## Ti2WZr (space group Fm-3m)
MS0 results
mean density of states in a window of roughly ±0.2 eV centred on E_F: 1.830 states/eV per atom
Fermi velocity averaged over the Fermi surface: 3.560 10⁵ m/s

## ZnAu2GeTe4 (space group I-42m)
GGA-PBEsol results
lowest zone-centre optic mode frequency (negative when imaginary): 26.37 cm^-1

## MoSc2B6 (space group P6/mmm)
PET-OMAD-S (machine-learned potential) results
mean atomic volume: 9.2 A^3/atom

## isoferroplatinum (Pt3Fe)
HSE results
remark: not the ground state
mean density of states in a window of roughly ±0.2 eV centred on E_F: 0.335 states/eV per atom
spin polarization around the Fermi energy: -22.17 %
maximum local spin moment: 3.851 μ_B
experiment: ordered moment 3.3 μB (for Fe, neutron diffraction)

## defect chalcopyrite manganese gallium sulfide, (001) in-plane biaxial strain of +3%, no out-of-plane cell relaxation
MGGAC results
maximum local spin moment: 4.494 μ_B

## BiCa4Te2Cl (space group I4/mmm)
GGA-PBEsol results
remark: without LO-TO splitting
highest-frequency Γ mode without LO–TO splitting: 189 cm^-1

## InBi (space group P4/nmm), +2.4% biaxial strain in the (001) plane
HSE results
mean atomic volume: 31.0 A^3/atom
experiment: unstrained InBi (P4/nmm): volume 29.88 Å³/atom (diffraction)

## Zn4AgAu3 (space group R-3m)
GGA-PBEsol results
lowest zone-centre optic mode frequency (negative when imaginary): 44.27 cm^-1

## Zn2SnSiBiAs3 (space group P1)
SevenNet-l3i5 (machine-learned potential) results
mean atomic volume: 26.5 A^3/atom

## Al3RhIr2 (space group Cmmm), (001) in-plane biaxial strain of +2%, no out-of-plane cell relaxation
MACE-MPA-0 (machine-learned potential) results
remark: without LO-TO splitting
highest-frequency Γ mode without LO–TO splitting: 298 cm^-1

## PdTiS2 (space group P-6m2)
GGA-PBEsol results
product of resistivity and electron mean free path, averaged over directions: 13.77 10⁻¹⁶ Ω m²
in-plane ρλ product: 16.59 10⁻¹⁶ Ω m²
ρ × λ parallel to the c axis: 10.28 10⁻¹⁶ Ω m²
Poisson's ratio (Voigt–Reuss–Hill average): 0.343
aggregate compressional wave velocity V_P: 5.336 km s⁻¹
polycrystalline transverse sound velocity: 2.606 km s⁻¹

## K3VO4 (tripotassium orthovanadate) (space group I-42m)
TASK results
calculated minimum direct band gap: 4.781 eV

## In4GaP5 (space group I-4), -4.5% uniaxial strain along [100], other dimensions held
HSE results
calculated electronic band gap: 1.67 eV
experiment: unstrained Ga0.2In0.8P (alloy, F-43m): band gap 1.54 eV (single crystal, 300 K, direct, absorption)

## Zn3HgSe4 (space group P3m1)
TASK results
direction-averaged hole mass m_h (harmonic mean): 0.419 mₑ

## AlMn3Cr2 (space group P4/mmm)
GGA-PBEsol results
bulk modulus B_0: 252 GPa

## Sc2O2S (space group P-3m1), -1.5% biaxial strain in the (0001) plane
sX-LDA results
calculated minimum direct band gap: 3.564 eV

## Au2La2SbP (space group P3m1)
HSE results
remark: doubtful: it includes the strain energy of another functional's geometry
formation energy from the elements: -1.04 eV atom⁻¹

## Cu2YMg (space group P6_3/mmc)
GGA-PBEsol results
mean density of states in a window of roughly ±0.2 eV centred on E_F: 0.758 states/eV per atom
polycrystalline shear modulus in the Voigt-Reuss-Hill approximation: 32.77 GPa
E_VRH: 86.24 GPa
elastic stiffness constant C11: 116.7 GPa
elastic stiffness constant C12: 58.96 GPa
elastic stiffness constant C13: 55.71 GPa

## CaAuZn2Sn (space group I4mm)
vdW-DF3-opt1 results
calculated electronic band gap: 0.00 eV

## NbSeS (space group Pm)
LDA results
mean density of states in a window of roughly ±0.4 eV centred on E_F: 0.713 states/eV per atom

## AgRbSeTe2 (space group C2/c)
r²SCAN results
mean density of states in a window of roughly ±0.4 eV centred on E_F: 0.206 states/eV per atom

## LiNa3Cs2AsP (space group Pm)
CAM-B3LYP results
mean atomic volume: 31.4 A^3/atom

## Ga2La3 (space group I4/mmm), with the lattice vectors of La3Cd2
r²SCAN results
remark: without LO-TO splitting
highest-frequency Γ mode without LO–TO splitting: 112 cm^-1

## Cu2Rb2SSe (space group Amm2)
r2SCAN+D3(BJ)-ATM results
remark: doubtful
direction-averaged hole mass m_h (harmonic mean): 0.618 mₑ